First-principles data

Mg4GeSe5 [I4/m, tetragonal], biaxially strained by +1.5% in the (001) plane by DFT (r2SCAN) → energy relative to the unstrained cell 4.147 meV/atom, mean in-plane stress, positive in tension 2.029 GPa
B19 TiPt [Pmma], -2% biaxial strain in the (001) plane by DFT-PBEsol → volume 15 Å³/atom [experimental value: unstrained TiPt (Pm-3m): volume = 16.26 Å³/atom (diffraction)]
CuPd2Pt [P4/mmm, tetragonal] by WC → volume 14 Å³/atom
Al4AsSbBi2 [P2/m, monoclinic], at a pressure of 1.5 GPa by DFT-PBEsol → longest distance from Al to its first shell of neighbours 3.022 Å, change in volume -2.196 %
GaCuMg2Se4 [I-42m, tetragonal], uniaxial strain ∥ [110]: +2.4% by hybrid DFT (HSE06) → calculated smallest direct gap 2.161 eV
MgSiS3 [R-3] by PET-OMat-S+D3(BJ) (machine-learned potential) → elastic constant C44 41.47 GPa, Poisson's ratio (Hill average) 0.271
LiRbTeO4 [I-4, tetragonal] by DFT (r2SCAN) → static dielectric constant 5
ordered Si0.25Ge0.75O2 [P-4, tetragonal], biaxially strained by -1.2% in the (001) plane by r2SCAN50 → calculated band gap 10.1 eV